With GLLB-SC, we obtain for a freestanding sheet of PbSO4 (lead(II) sulfate) a theoretical smallest direct gap of 7.235 eV.

Calculations on CoNi5Si2Ge (space group Amm2) (on the lattice of Pd5CoSi2Ge) with PBE yield a density of states within about 0.2 eV of the Fermi level of 0.684 states/eV per atom.

Calculations on NiSr2TeO6 (space group I4/m) (+1% uniaxial strain along [001]) with PBE (remark: not the ground state) yield a volume of 13 Å³/atom. When unstrained NiSr2TeO6 (C2/m) is measured, the volume is 12.33 Å³/atom (diffraction).

Calculations on LiAuF6 (lithium hexafluoroaurate) (space group R-3) (-0.8% biaxial strain in the (0001) plane) with PBEsol (remark: without LO-TO splitting) yield a top optical phonon of 617 cm-1.

With SevenNet-0+D3(BJ) (machine-learned potential), we obtain for Ga8Se5S3 (space group P3m1) an energy of formation of -0.6 eV/atom.

With PBE+D3(BJ), we obtain for Tl2ScP2As (space group P-6m2) a density of 5.822 g/cm³, a mean distance to the nearest neighbour of 2.617 Å, a lattice constant a of 4.512 Å, a lattice constant c of 9.556 Å and a mean distance from the Tl site to its 4 nearest neighbours of 2.727 Å.

With HSE06, we obtain for InCsP2S6 (space group Imm2) a theoretical smallest direct gap of 2.449 eV.

Calculations on BiSb3SeTe5 (space group Cm) with MACE-MPA-0+D3(BJ) (machine-learned potential) yield a volume of 31 Å³/atom.

Calculations on W6PtCo (space group Pm-3) (on the lattice of W6PtAl) with revPBE yield a density of states within about 0.2 eV of the Fermi level of 1.027 states/eV per atom, a spin polarisation near the Fermi level of -14.61 % and a largest spin moment on one atom of 1.170 μB.

Calculations on the strontium lead bromide SrPbBr4 (space group P4/nmm) with PET-MAD-S 1.6+D3(BJ) (machine-learned potential) (remark: without LO-TO splitting) yield a top optical phonon of 171 cm-1.

With PBEsol, we obtain for omega-phase hafnium an elastic Debye temperature of 257.7 K. Experimentally, Hf (hcp (α), P63/mmc) has a Debye temperature of 256 K (0 K).

Calculations on Rb2KCs3Cl3Br3 (space group Cmm2) (+2.4% biaxial strain in the (010) plane) with PBE yield a lattice constant a of 6.044 Å, a lattice constant b of 17.35 Å, a lattice constant c of 8.583 Å, a density of 3.523 g/cm³, a mean distance to the nearest neighbour of 3.534 Å and a shortest distance from Rb to its first shell of neighbours of 3.492 Å.

With PBE, we obtain for the molybdenum silver sulfide Mo6AgS8 (space group R-3) (+1.5% uniaxial strain along [1-100], other dimensions held) an energy relative to the unstrained cell of 1.209 meV/atom and a uniaxial stress, positive in tension of 1.449 GPa.

With PET-OMat-S (machine-learned potential), we obtain for Pb2STe (space group R-3m) an energy of formation of -0.5 eV/atom.

Calculations on Ge2SiC (space group Pmm2) (at 3 GPa) with GFN1-xTB (tight binding) yield a volume of 17 Å³/atom.

With r²SCAN, we obtain for antifluorite dicalcium silicide a shear modulus (Hill average) of 27.45 GPa, a Young's modulus (Hill average) of 66.80 GPa, an elastic constant C11 of 88.91 GPa, an elastic constant C12 of 14.51 GPa and an elastic constant C44 of 22.35 GPa.

Calculations on the niobium aluminum carbide Nb4Al3C6 (space group P6_3/mmc) with MACE-MPA-0 (machine-learned potential) yield a shear modulus (Hill average) of 128.2 GPa, a Young's modulus (Hill average) of 329.8 GPa, an elastic constant C11 of 454.6 GPa, an elastic constant C12 of 202.8 GPa, an elastic constant C13 of 173.1 GPa and an elastic constant C33 of 340.2 GPa.

Calculations on Pt2SbAs (space group P-6m2) with PBEsol yield a volume of 19 Å³/atom.

With GLLB-SC, we obtain for BaPbO3 (barium metaplumbate) (space group Imma) (-1% uniaxial strain along [100]) (remark: doubtful: the differences between the cells may be largely numerical noise or rounding) a hole mass (harmonic mean over directions) of 0.663 m_e.

Calculations on MgPbSSe (space group Pm) with HSEsol yield a theoretical smallest direct gap of 0.532 eV.

Calculations on W3Ru intermetallic (space group Pm-3n) with PBE yield a volume of 16 Å³/atom.

Calculations on ZrAs (zirconium monoarsenide) (space group Fm-3m) with LDA yield a density of states within about 0.2 eV of the Fermi level of 0.482 states/eV per atom and a mean Fermi velocity of 7.483 10⁵ m/s.

With PET-OMat-S (machine-learned potential), we obtain for TaNbN2 (space group P-6m2) a volume of 11 Å³/atom.

With PBE, we obtain for Pt5RuGeSi5 (space group Pm) a mean distance from the Ru site to its 6 nearest neighbours of 2.464 Å.

Calculations on the yttrium tantalum niobium oxide Y2TaNbO8 (space group C2) (+0.75% uniaxial strain along [001]) with MACE-MPA-0 (machine-learned potential) yield a lowest optical phonon at the zone centre (negative if imaginary) of 107.7 cm⁻¹.

With PBE+U, we obtain for O'3-sodium nickel oxide (space group C2/m) a lowest optical phonon at the zone centre (negative if imaginary) of 188.9 cm⁻¹.

With PBE+D3(BJ), we obtain for MoWP2I2 (space group P-6m2) a lattice constant a of 3.350 Å, a lattice constant c of 12.20 Å, a density of 8.346 g/cm³ and a mean distance to the nearest neighbour of 2.611 Å.

Calculations on the lutetium indium gallium oxide Lu2InGaO6 (space group P-3m1) with WC yield a hole mass (harmonic mean over directions) of 0.560 m_e.

Calculations on fluorite-type CoSi2 (space group Fm-3m) (+1.6% biaxial strain in the (110) plane) with LDA yield a volume of 13 Å³/atom. Experimentally, unstrained CoSi2 (Fm-3m) has a volume of 12.87 Å³/atom (diffraction).

Calculations on a freestanding sheet of ScGeInTe4 with PBEsol yield a density of states within about 0.2 eV of the Fermi level of 0.448 states/eV per atom.

With PBEsol, we obtain for MnFe2Pt4Ni5 (space group Pmm2) (-3% uniaxial strain along [100]) a volume of 12 Å³/atom.

Calculations on Si7C (space group P3m1) (-1.6% uniaxial strain along [11-20]) with PBE yield a theoretical band gap of 0.0 eV.